{"formula": "CdSnSSe", "sg": "R3m", "case": "keeping the PbSnSSe lattice", "xc": "HSE06", "calculated smallest direct gap [eV]": 0.947}
{"formula": "fluorite CdF2", "sg": "Fm-3m", "case": "(001) plane strained biaxially by +2.4%", "xc": "HSE06@PBE", "calculated smallest direct gap [eV]": 5.482, "measured": "unstrained CdF2 (Fm-3m): smallest direct gap 8.4 eV"}
{"formula": "GaP", "case": "-3% equibiaxial strain in (111), other strain components zero", "xc": "GW (G0W0@PBEsol)", "calculated smallest direct gap [eV]": 3.073, "measured": "unstrained GaP (F-43m): smallest direct gap 2.74 eV"}
{"formula": "BeHgS2", "sg": "R3m", "case": "[0001] axis strained by +3.6%, remaining dimensions unchanged", "xc": "PBE", "calculated smallest direct gap [eV]": 0.654}
{"formula": "CdTe", "case": "pressurized to 2 GPa", "xc": "PBEsol", "calculated smallest direct gap [eV]": 0.775, "measured": "CdTe (F-43m) at ambient pressure: band gap 1.44 eV"}
{"formula": "AlBAs2", "sg": "R3m", "xc": "HSE06@PBE", "calculated smallest direct gap [eV]": 1.317}
{"formula": "PbAs2O6", "sg": "P-31m", "case": "keeping the PbSb2O6 lattice", "xc": "PBEsol", "calculated smallest direct gap [eV]": 1.182}
{"formula": "AlB2P2As", "sg": "I-4m2", "case": "ε_[001] = +0.5%, uniaxial", "xc": "GW (G0W0@PBE)", "calculated smallest direct gap [eV]": 1.456}
{"formula": "MgZnTe2", "sg": "P-4m2", "xc": "HSE06", "calculated smallest direct gap [eV]": 2.501}
{"formula": "ordered Cd0.5Zn0.5Se", "sg": "P-4m2", "xc": "PBEsol0", "calculated smallest direct gap [eV]": 2.423, "measured": "Cd0.5Zn0.5Se (alloy, F-43m): band gap 2.1 eV (experimental value quoted from Adachi's 2009 compilation)"}
{"formula": "rock-salt CaS", "sg": "Fm-3m", "case": "+1.6% biaxial strain in the (111) plane", "xc": "PBEsol", "calculated smallest direct gap [eV]": 2.967, "measured": "unstrained CaS (NaCl structure, Fm-3m): smallest direct gap 5.34 eV (2 K, at X)"}
{"formula": "Sr2ZnN2", "sg": "I4/mmm", "case": "+1.5% biaxial strain in the (001) plane", "xc": "HSE06@PBE", "calculated smallest direct gap [eV]": 1.768}
{"formula": "epsilon-FeSi", "sg": "P213", "case": "at 8 GPa", "xc": "PBE0", "remark": "doubtful", "calculated smallest direct gap [eV]": 1.860, "measured": "FeSi (P213) at ambient pressure: smallest direct gap 0.08 eV (single crystal, 4.2 K, infrared reflectivity and THz spectroscopy)"}
{"formula": "ZnTe", "case": "(001) plane strained biaxially by +3%", "xc": "GW (G0W0@PBE)", "calculated smallest direct gap [eV]": 1.972, "measured": "unstrained ZnTe (F-43m): band gap 2.26 eV (298 K)"}
{"formula": "perovskite KTaO3", "case": "ε_[001] = -1.5%, uniaxial", "xc": "HSE06@PBE", "calculated smallest direct gap [eV]": 4.555, "measured": "unstrained KTaO3 (Pm-3m): smallest direct gap 4.35 eV (single crystal, spectroscopic ellipsometry)"}
{"formula": "zinc-blende BN", "case": "[001] axis strained by +3.6%, remaining dimensions unchanged", "xc": "HSE06@PBE", "calculated smallest direct gap [eV]": 10.24, "measured": "BN (hexagonal (layered), P63/mmc): smallest direct gap 6.42 eV (film, 300 K, photocurrent excitation spectroscopy)"}
{"formula": "tetragonal PbTiO3", "sg": "P4mm", "xc": "HSE06", "calculated smallest direct gap [eV]": 3.747}
{"formula": "Si", "case": "pressurized to 8 GPa", "xc": "PBE0@PBE", "calculated smallest direct gap [eV]": 3.948, "measured": "Si (Fd-3m): smallest direct gap 3.29 eV (at 300 K, by electroreflectance, on a single crystal)"}
{"formula": "ordered Mg0.5Zn0.5O", "sg": "P-6m2", "case": "ε_[1-100] = -1%, uniaxial", "xc": "HSE06@PBE", "calculated smallest direct gap [eV]": 3.831, "measured": "Mg0.5Zn0.5O (alloy, P63mc): band gap 4.5 eV (film)"}
{"formula": "Al2GaN3", "sg": "P-3m1", "xc": "SCAN", "calculated smallest direct gap [eV]": 4.671, "measured": "Al2GaN3 (alloy, P63mc): band gap 4.87 eV (film, optical transmittance and reflectance)"}
{"formula": "LiH", "sg": "Fm-3m", "case": "pressurized to 10 GPa", "xc": "HSE06", "calculated smallest direct gap [eV]": 3.892}
{"formula": "Cs2TeI6", "sg": "Fm-3m", "xc": "HSEsol", "calculated smallest direct gap [eV]": 2.263}
{"formula": "wurtzite MgS", "sg": "P6_3mc", "xc": "LDA", "calculated smallest direct gap [eV]": 3.091}
{"formula": "KAs4O6I", "sg": "P6/mmm", "xc": "PBEsol+SOC", "calculated smallest direct gap [eV]": 2.798}
{"formula": "rock-salt PbTe", "sg": "Fm-3m", "case": "+1.5% equibiaxial strain in (001), other strain components zero", "xc": "GW (G0W0@PBE)", "calculated smallest direct gap [eV]": 1.103, "measured": "unstrained PbTe (rocksalt, Fm-3m): smallest direct gap 0.32 eV (300 K)"}
{"formula": "ordered AlP0.75As0.25", "sg": "P-4m2", "xc": "HSE06@PBE", "calculated smallest direct gap [eV]": 2.196}
{"formula": "KBr", "sg": "Pm-3m", "xc": "PBE0", "calculated smallest direct gap [eV]": 6.239, "measured": "KBr (NaCl structure, Fm-3m): band gap 7.49 eV"}
{"formula": "PtS", "sg": "P42/mmc", "xc": "GW (G0W0@PBE)", "calculated smallest direct gap [eV]": 1.108, "measured": "band gap 0.64 eV (thermal gap)"}
{"formula": "CuAu-ordered GaP0.5As0.5", "case": "+2.25% equibiaxial strain in (001), other strain components zero", "xc": "PBE", "calculated smallest direct gap [eV]": 0.738, "measured": "GaP0.5As0.5 (alloy, F-43m): smallest direct gap 2.04 eV (polycrystal, 1e+17 carriers per cm³, 300 K, electroreflectance)"}
{"formula": "B2NP", "sg": "P-4m2", "case": "+0.5% uniaxial strain along [001]", "xc": "GLLB-SC", "calculated smallest direct gap [eV]": 0.818}
{"formula": "MgGeO3 ilmenite", "case": "pressurized to 4 GPa", "xc": "BLYP", "calculated smallest direct gap [eV]": 4.249, "measured": "MgGeO3 (Pbca) at ambient pressure: optical gap 5.68 eV (polycrystal, 295 K, diffuse reflectance)"}
{"formula": "zinc-blende ZnS", "sg": "F-43m", "xc": "PBE", "calculated smallest direct gap [eV]": 1.969, "measured": "band gap 3.6 eV (sphalerite)"}